DFT results

compound  symmetry  case  method  remark  result  expt.
Cu2InGaSe4  I-4, No. 82  -  PBEsol  -  ΔHf -0.3 eV per atom  -
La5As4S  I4/mmm, No. 139  -  PET-OMat-S (machine-learned potential)  -  elastic modulus C44 25.11 GPa; ν_VRH 0.263; longitudinal wave speed cL in a polycrystal 4.457 km s⁻¹; transverse acoustic velocity vT in polycrystalline form 2.527 km s⁻¹; Debye temperature (elastic) 272.7 K  -
BeGeN2  -  slab model of the (110) surface, about 7 Å thick (on the ordered crystal's own axes), with Mg for the outermost Be  PBEsol  -  calculated energy band gap 1.3 eV  -
V3PtN  Pm-3m, No. 221  -  AM05  -  DOS near EF (about ±0.4 eV) 0.949 states/eV per atom  -
Y4AsSb3  Cmmm, No. 65  -  r2SCAN  -  DOS near EF (about ±0.4 eV) 0.118 states/eV per atom  -
Li2TlCl3  -  slab model of the (010) surface, about 8 Å thick (on the ordered crystal's own axes), with In for the outermost Tl  TASK  -  E_vac − E_CBM 1.9 eV  -
Fe5Si  Cmmm  -  PET-OMat-S (machine-learned potential)  -  Hill-averaged shear modulus GH 79.46 GPa; Hill-averaged Young's modulus 203.3 GPa; ν_VRH 0.279; longitudinal wave speed cL in a polycrystal 5.836 km s⁻¹; transverse acoustic velocity vT in polycrystalline form 3.229 km s⁻¹; Debye temperature (elastic) 479.3 K  -
β-MgMoO4  C2/m  Au substituting for Mg (site 2 of 2), 1 in 4  PBEsol  -  total magnetization of the cell 1 Bohr magnetons; largest single-site spin moment (m_max) 0.466 Bohr magnetons  -
SrCO3  Ama2, No. 40  -  MACE-MPA-0 (machine-learned potential)  without LO-TO splitting  highest-frequency Γ mode without LO–TO splitting 1466 1/cm  SrCO3 (Pnma): highest zone-centre phonon = 1546 cm⁻¹ (298 K, Raman spectroscopy)
CaZrNi2Sb2  R3m  (11-20) surface, 4.3 Å film  LDA  -  calculated Eg (direct) 0.426 eV  -
delafossite ScCuO2  R-3m, No. 166  arsenic-for-copper substitution, 1 in 7  PBEsol  -  total magnetization of the cell 2 Bohr magnetons  -
Y2PtTe  R3m, No. 160  (11-20) slab, 10.3 Å film  r2SCAN  -  electron work function 3.4 eV  -
In5AlN5As  P3m1, No. 156  zinc-for-aluminum substitution, 1 in 4  MACE-MPA-0 (machine-learned potential)  -  substitutional energy 2.3 eV  -
ZnSe  -  cadmium-for-zinc substitution, 1 in 27  HSE06  -  calculated maximum gap around the Fermi energy 2.342 eV; calculated HOMO-LUMO energy gap ΔEHL 2.342 eV  ZnSe (F-43m): band gap = 2.7 eV (p-type)
HfTa3Si2  Fmm2, No. 42  -  r2SCAN  -  calculated energy band gap 0.0 eV  -
Hf2TiNi2  Immm, No. 71  -  PBEsol  -  B0 148 GPa  -
Sr2IrCoSi2  P-4m2, No. 115  iron-for-iridium substitution, 1 in 4  r2SCAN  -  lattice parameter a 3.994 Å; c 8.928 Å; average distance from the dopant site to its 4 nearest neighbors 2.224 Å; change in cell volume per atom -0.636 %  -
Sr2Au3Ga  Pmm2, No. 25  neutral vacancy on the gold sublattice (next to 1 Au and 2 Ga), 24-atom cell  r²SCAN+SOC  -  DOS near EF (about ±0.4 eV) 0.491 states/eV per atom  -
Cu2CdSnTe4  I-42m, No. 121  sulfur-for-tellurium substitution, 12.5% S  revPBE0  -  calculated HOMO-LUMO energy gap ΔEHL 1.138 eV  -
In3GaAs2Sb2  Amm2, No. 38  aluminum-for-indium substitution (site 2 of 2), 1 in 12  r2SCAN  -  substitutional energy -0.3 eV  -
beta-Mn-type Mo3Al2C  -  manganese-for-molybdenum substitution, 1 in 12  OFR2  -  DOS near EF (about ±0.4 eV) 0.607 states/eV per atom; near-EF spin polarization 2.83 %; total magnetization of the cell 3.002 Bohr magnetons; largest single-site spin moment (m_max) 2.581 Bohr magnetons  -
InAl4N5  I-4, No. 82  (100) slab, 3.5 Å film  PBEsol  -  ionization potential (IP) 5.7 eV  -
Co5Ni3B4  Amm2, No. 38  -  MACE-MPA-0 (machine-learned potential)  -  B0 245 GPa  -
ZnAl3  P4/mmm, No. 123  -  HISS  -  calculated energy band gap 0.0 eV  -
WRhNi6  I4/mmm  (100) surface, 9.1 Å film  HISS  -  magnetic moment 0.6 μB/atom  -
HfSb2  P4/nmm  Ti substituting for Hf, 1 in 8  r2SCAN  -  DOS near EF (about ±0.4 eV) 0.343 states/eV per atom  -
SbTe  P-3m1, No. 164  manganese-for-antimony substitution (site 1 of 3), 1 in 18  vdW-DF2  doubtful: the moment doesn't fit the electron count, so bands are partly filled on this k-mesh  total magnetization of the cell 4.222 Bohr magnetons; largest single-site spin moment (m_max) 3.890 Bohr magnetons  -
Hf5AlPb2  -  slab model of the (101) surface, about 7 Å thick  PBEsol  -  electron work function 3.8 eV  -
Ta2NbP3  -  slab model of the (10-10) surface, about 10 Å thick ({11-20} on the underlying hexagonal axes), with Ti for the outermost Ta  r2SCAN  -  calculated energy band gap 0.0 eV  -
Sc4Ir2Si  R-3m  (11-20) surface, 11.3 Å film  r2SCAN  -  electron work function 3.6 eV  -
Na2TlNbO4  I-42m, No. 121  -  PBEsol  -  lattice parameter a 5.879 Å; c 7.536 Å; ρ 5.193 g/cm3; average nearest-neighbor distance 2.086 Å; shortest interatomic contact 1.846 Å  -
CeN  Fm-3m  P substituting for N, 6.25% P  PBEsol  -  lattice parameter a 5.036 Å; average distance from the dopant site to its 6 nearest neighbors 2.662 Å; change in cell volume per atom 2.859 %  -